Calculated properties

rVV10 gives CdI6Pb2 (P-31m) (at p = 3 GPa) a volume of 36.5 Å³ per atom.
r2SCAN+rVV10 predicts that ZnGeO3 (Pmma) has a volume of 11.5 Å³ per atom.
PET-OMat-S (machine-learned potential) predicts that AgCu2Pt (P2/m) has a volume of 14.4 Å³ per atom.
MACE-MPA-0 (machine-learned potential) gives AlAs4Ga3In2Sb2 (Cm) a volume of 27.8 Å³ per atom.
optB88-vdW predicts that MoSbTi2 (P4/mmm) has a volume of 17.6 Å³ per atom.
r2SCAN+SOC gives Pb4SSe2Te (R3m) (at p = 6 GPa) a volume of 27.0 Å³ per atom.
AM05 predicts that antiperovskite Sr3SnO (Pm-3m) has a volume of 26.8 Å³ per atom.
optB86b-vdW gives B4BiP2Sb (P-4m2) a volume of 15.2 Å³ per atom.
SCAN+rVV10 gives sphalerite-type CdSe (-1.2% (110) biaxial strain) a volume of 28.1 Å³ per atom. When unstrained CdSe (P63mc) is measured, the volume is 28.05 Å³/atom (diffraction).
PET-OMat-S (machine-learned potential) gives Co7In (Fm-3m) a volume of 12.0 Å³ per atom.
r2SCAN+SOC gives AuCuGa2Se3Te (Cm) a volume of 24.4 Å³ per atom.
DFT (PBEsol) gives As3CuZr2 (P-4m2) a volume of 17.9 Å³ per atom.
DFT (PBEsol) predicts that LaLuS2 (P4/mmm) has a volume of 21.8 Å³ per atom.
r2SCAN+SOC predicts that Pd5Zn (Cmmm) has a volume of 14.6 Å³ per atom.
HSE06 hybrid DFT gives Al2AsGa3N4 (R3m) a volume of 13.6 Å³ per atom.
optB88-vdW gives Ca2Cd3Se4Te (Cm) (under uniaxial strain of +0.75% in the [100] direction) a volume of 26.2 Å³ per atom.
DFT (PBEsol) predicts that ceria (CeO2) has a volume of 13.1 Å³ per atom. Experimentally, it has a volume of 13.20 Å³/atom (diffraction).
DFT-LDA predicts that GeSi (P3m1) (at p = 4.5 GPa) has a volume of 19.6 Å³ per atom.
mBEEF predicts that BaO6SeSrZn (F-43m) has a volume of 12.4 Å³ per atom.
DFT (PBEsol) predicts that Cd2V2O7 (C2/m) has a volume of 14.0 Å³ per atom. When Cd2V2O7 (P-1) is measured, the volume is 12.79 Å³/atom (296 K, diffraction).
r2SCAN meta-GGA gives Al3Hf3Si2Zn (P-62m) a volume of 16.4 Å³ per atom.
PET-OMAD-S (machine-learned potential) predicts that Mg6SSe2Te3 (Pm) (-1.2% (100) biaxial strain) has a volume of 28.5 Å³ per atom.
r2SCAN meta-GGA gives AgO2Pd (P63/mmc) a volume of 13.5 Å³ per atom.
DFT (PBEsol) predicts that Al2GaInP4 (P-4m2) has a volume of 21.5 Å³ per atom.
rVV10 gives BiGeSeTe2 (C2) a volume of 33.1 Å³ per atom.
r2SCAN meta-GGA gives Co6Sn3TiZr2 (Immm) a volume of 14.9 Å³ per atom.
DFT-LDA predicts that Bi3SbTe4I4 (P3m1) has a volume of 35.7 Å³ per atom.
DFT-LDA gives V2Mn (I4/mmm) (-1% biaxial strain in the (110) plane) a volume of 11.5 Å³ per atom.
WC predicts that GaInTi2 (P4/mmm) has a volume of 17.0 Å³ per atom.
PET-OMAD-S (machine-learned potential) gives Hf2N3Ta (C2/m) a volume of 11.0 Å³ per atom.
DFT (PBEsol) predicts that Al4As4CaSe (R3m) has a volume of 24.6 Å³ per atom.
r2SCAN+D3(BJ) predicts that Se4Te2TiZr2 (C2/m) has a volume of 26.4 Å³ per atom.